Zn3CdTe4 (space group R3m, rhombohedral) by HSE06 -> calculated bandgap energy 1.8 eV
wurtzite BeO by HSE12s -> calculated bandgap energy 9.9 eV [experimental value: band gap 10.6 eV (wurtzite)]
SnSi2Ge3 (space group I-4m2), +1% uniaxial strain along [001] by LC-ωPBE -> calculated bandgap energy 5.0 eV
Ga3InP2As2 (space group P3m1, trigonal) by PBEsol (remark: doubtful: the gap is so narrow that the bands may be crossed or inverted) -> calculated bandgap energy 0.1 eV
ZnS (space group P3m1), +1.8% shear strain between [0001] and [1-100] by GW (G₀W₀@r²SCAN) -> calculated bandgap energy 3.6 eV [experimental value: unstrained ZnS (β, F-43m): band gap 3.66 eV]
Cu2InBSe4 (space group I-4) by GW (G₀W₀@r²SCAN) -> calculated bandgap energy 1.3 eV
Hf2SnTiO8 (space group Cmm2) by HSE06 -> calculated bandgap energy 4.0 eV
WAgGa2 (space group P4/mmm) by HSE06 -> calculated bandgap energy 0.0 eV
TiSn4S4Se6 (space group P3m1, trigonal), under biaxial strain of +2.25% in the (0001) plane by HISS -> calculated bandgap energy 1.3 eV
Ta2Se3 (space group P21/m, monoclinic), under biaxial strain of -3% in the (010) plane by HSE06 -> calculated bandgap energy 0.0 eV
AlCoVLi (space group F-43m, cubic), under biaxial strain of -1.2% in the (001) plane by vdW-DF-cx -> calculated bandgap energy 0.2 eV
Sn2SiC (space group P3m1, trigonal) by HSE06 -> calculated bandgap energy 0.0 eV